{"formula": "MgS", "sg": "#136", "xc": "HSE06", "cell volume per atom [Å³/atom]": 23.6, "expt.": "MgS (Fm-3m): volume = 17.61 Å³/atom (diffraction)"}